We ran r2SCAN+U on orthorhombic AgNiF<sub>3</sub> [Imm2] and found that its net magnetic moment μ is 0.0 μB per atom. When rhombohedral Ca<sub>2</sub>PbI<sub>6</sub> [R-3] is calculated with HSE06, the computed E<sub>g</sub>^dir is 4.29 eV. When monoclinic Mn<sub>3</sub>Cr<sub>3</sub>O<sub>8</sub> [C2/m] is calculated with r2SCAN+U, the site magnetic moment (max.) is 3.97 μB, the saturation magnetization is 0.23 T and the FM stabilisation energy against the most favourable competing order is -26 meV per magnetic atom. When orthorhombic Rh<sub>3</sub>Zn<sub>5</sub> [Cmmm] is calculated with r2SCAN+rVV10, the net magnetic moment μ is 0.0 μB per atom. When CsSnF3 [Pnma] is calculated with HSE06, the computed E<sub>g</sub>^dir is 4.73 eV. When tetragonal RbAlI<sub>4</sub> [P4<sub>2</sub>/nmc] is calculated with HSE06, the computed E<sub>g</sub>^dir is 3.90 eV. When orthorhombic Ra<sub>2</sub>MnO<sub>4</sub> [Fmm2] is calculated with r2SCAN, the mean atomic volume is 16 Å³ per atom. We ran PBEsol on tetragonal CuV<sub>4</sub>Te<sub>4</sub> [I4/m] and found that its heat of formation is -0.2 eV/atom. When NaInSn2 [P212121] is calculated with r2SCAN, the mean atomic volume is 30 Å³ per atom. We ran r2SCAN on cubic LuCo<sub>4</sub>Ge<sub>7</sub> [P-43m] and found that its net magnetic moment μ is 0.0 μB per atom. We ran a fit to the RPA's screening (on r2SCAN's bands) on elpasolite Cs<sub>2</sub>NaLuBr<sub>6</sub> [Fm-3m] and found that its screening wave vector is 1.17 Å⁻¹. When orthorhombic NiFeOF<sub>3</sub> [Pmn2<sub>1</sub>] is calculated with r2SCAN+U, the mean atomic volume is 12 Å³ per atom. When LiYZr2O6 [Pmc21] (ion: Li, by: vacancy, directions: 1) is calculated with a learned potential (on structures that it relaxed and DFT didn't), the diffusion barrier of lithium vacancies along the easiest route, computed with a machine-learning force field (MLFF) is 0.85 eV. We ran r2SCAN+rVV10 on tetragonal TaNbS [P4/nmm] and found that its net magnetic moment μ is 0.0 μB per atom. When pyrophanite (MnTiO3) [R-3] (double counting: following, kelvin: 600) is calculated with PBEsol+DMFT at 600 K, the magnetic-ion PDOS normalized to the total DOS at the poorer DMFT gap edge (0 when the gap is absent or determined by a wide band) is 0.0 % and the mean long-time local moment on manganese in dynamical mean-field theory is 4.8 μB. When monoclinic NiRuF<sub>8</sub> [C2/m] is calculated with r2SCAN, the heat of formation is -1.8 eV/atom. When orthorhombic VOF<sub>3</sub> [Pmm2] is calculated with r2SCAN+D4, the heat of formation is -2.8 eV/atom. We ran r2SCAN+U on Fe2AlTiO6 [P1] and found that its mean atomic volume is 10 Å³ per atom. When tetragonal CsAlI<sub>4</sub> [I4<sub>1</sub>/a] is calculated with r2SCAN+rVV10, the heat of formation is -1.1 eV/atom. We ran HSE06 on SrCaRhH5 [Imm2] and found that its computed band gap E<sub>g</sub> is 1.3 eV. We ran r2SCAN on GdPt2B [P6222] and found that its site magnetic moment (max.) is 7.06 μB, its saturation magnetization is 1.26 T, its Fermi-level spin polarization magnitude is 22 % and its FM stabilisation energy against the most favourable competing order is 11 meV per magnetic atom. When hexagonal Cr<sub>2</sub>SiB<sub>2</sub> [P6<sub>3</sub>/mmc] is calculated with r2SCAN, the shear modulus G is 156 GPa and the Young's modulus is 369 GPa. When hexagonal Sr<sub>3</sub>Pt<sub>2</sub>Sn<sub>3</sub> [P-62m] is calculated with r2SCAN, the net magnetic moment μ is 0.0 μB per atom. When Ra2NbMoO6 [Fm-3m] is calculated with HSE06, the mean atomic volume is 14 Å³ per atom. When rhombohedral (CH<sub>6</sub>N<sub>3</sub>)(BF<sub>4</sub>) [R3m] is calculated with r2SCAN+rVV10, the mean atomic volume is 9 Å³ per atom. Measurements on it find a volume of 9.73 Å³/atom (diffraction). We ran PBE on monoclinic Yb<sub>2</sub>GaTaO<sub>6</sub> [P2<sub>1</sub>/c] and found that its heat of formation is -2.7 eV/atom. We ran r2SCAN+rVV10 on cubic SnTe<sub>2</sub>S<sub>6</sub> [Pa-3] and found that its theoretical density is 3.74 g/cm3, its E<sub>hull</sub> (compound itself excluded from the hull) is 149 meV atom⁻¹ and its E<sub>coh</sub> is 3.02 eV/atom. When orthorhombic K<sub>3</sub>FeO<sub>4</sub> [Fmm2] is calculated with r2SCAN+U, the theoretical density is 2.87 g/cm3. When tetragonal Gd<sub>2</sub>CrO<sub>6</sub> [I-42m] is calculated with r2SCAN, the site magnetic moment (max.) is 6.86 μB, the saturation magnetization is 0.00 T and the FM stabilisation energy against the most favourable competing order is -4 meV per magnetic atom. When tetragonal NiFeReO<sub>6</sub> [P4<sub>2</sub>nm] is calculated with r2SCAN+U, the site magnetic moment (max.) is 3.96 μB, the saturation magnetization is 0.37 T and the FM stabilisation energy against the most favourable competing order is -38.1 meV per magnetic atom. We ran HSE06 on monoclinic LiHS [C2] and found that its computed E<sub>g</sub>^dir is 4.94 eV. We ran r2SCAN+rVV10 on BiHfTaS6 [R3] and found that its computed band gap E<sub>g</sub> of an isolated single layer is 1.82 eV.